Formula & Symmetry & Case & Theory & Calculated smallest direct gap [eV] & observed \\
\hline
Ga2S2Te & I41md & at 2 GPa & TPSS & 2.190 & - \\
monoclinic ZrO2 & P21/c & +2.4% uniaxial strain along [100], other dimensions held & LDA & 3.486 & unstrained ZrO2 (monoclinic, P21/c): smallest direct gap = 5.3 eV (electron energy loss spectroscopy) \\
BeCd4Zn3S8 & Pm & - & PBE & 1.710 & - \\
tetragonal GeSi7 & P-4m2 & - & r2SCAN & 0.894 & - \\